Simulation summary

* Co2BaGe2(001) slab in I4/mmm, no spin: r2SCAN surface energy per unit area 0.84 J m⁻²
* 4H-SiC, doped with 10^17.5 cm⁻³ Al, grown at 1950 °C with anion share 0.5 and 10^−1 bar of hydrogen: our DFT code (r2SCAN) (remark: hydrogen from H2 or its compound with the anion, whichever gives it the lower chemical potential) log10 hole carrier concentration (cm-3) 17.09, acceptor level above the valence band maximum 0.160 eV, log₁₀(compensating charge density/cm⁻³) 13.42, supersaturation Δμ -1.90 eV
* Ga3CuLu in I4mm: r2SCAN formation energy per atom -0.46 eV atom⁻¹
* KPdTe in P4/nmm: r2SCAN+rVV10 magnetic moment 0.00 μB/atom
* Ca3Y2O6 in C2/m: r2SCAN magnetic moment 0.00 μB/atom
* YNa3H2O2 in R-3m: r2SCAN crystallographic density D_x 2.88 g cm⁻³, cohesive energy per atom 3.88 eV atom⁻¹
* UAcO4 in P4/mmm: r2SCAN atomic volume 14.5 Å³ per atom
* Sc2CI2 in R-3m: r2SCAN+rVV10 formation energy per atom -1.10 eV atom⁻¹
* TaSc2CsO6 in P312: a learned potential, which relaxed it where DFT didn't MLIP-relaxed volume 18.13 Å³ per atom, formation energy after relaxation with a machine-learned potential only -3.346 eV atom⁻¹, MLIP hull distance at the MLIP-optimized geometry 74 meV per atom
* BO2-terminated Ir/BaZrO3 interface at −1.5% strain with Ti in the interfacial region of the oxide: our DFT code (PBEsol) EOT of the interfacial dead layer 0.421 Å of SiO₂, work of separation 3.47 J m⁻²
* BaNiAs in P21/c: r2SCAN magnetic moment 0.00 μB/atom
* AcInI in R-3m: r2SCAN+rVV10 formation energy per atom -1.20 eV atom⁻¹
* WS2 with 50% WSe2, doped with 10^19.8 cm⁻³ Nb, grown at 600 °C with anion share 0.1: VASP (PBEsol with hybrid band edges) log10 hole carrier concentration (cm-3) 18.82, supersaturation Δμ -0.0640 eV
* LiGa3O5 in Cm: r2SCAN atomic volume 9.9 Å³ per atom
* δ-AuSn in P63/mmc: r2SCAN magnetic moment 0.00 μB/atom
* CrInO4Cl(20-1) slab in C2/m: r2SCAN+rVV10 semilocal ionization energy 8.25 eV, electron affinity at the semilocal level 5.71 eV
* tetragonal scheelite VBiO4(001) slab in I4_1/a: r2SCAN+rVV10 semilocal ionization energy 7.38 eV, electron affinity at the semilocal level 5.01 eV
* AlLi3Te3 in C222_1: r2SCAN+rVV10 formation energy per atom -0.93 eV atom⁻¹
* Sr4P6N12Se in I-43m: r2SCAN crystallographic density D_x 3.72 g cm⁻³, cohesive energy per atom 4.92 eV atom⁻¹
* mullite-type Al5O9B: r2SCAN atomic volume 10.9 Å³ per atom [measured: volume = 10.91 Å³/atom (diffraction)]
* In2O3: In2O3 with 1 Ga, 1 Sn and 1 H added, and 2 In and 1 O removed, in charge state +2, structure 61ec16: our DFT code (PBEsol) energy change from the start -0.75 eV
* β-TiLi2O3 in C2/c, ion: Mn4+: a hybrid's calculation of manganese's light (HSE06 ΔSCF on r2SCAN+U's structure, scaled to measurement) Mn⁴⁺ R-line energy 1.80 eV
* AgPt8Mg(001) slab in C2/m: PBE work function φ 5.50 eV
* Hg3In3As4Se2 in P-4m2, (001) surface: PBE work function φ 5.44 eV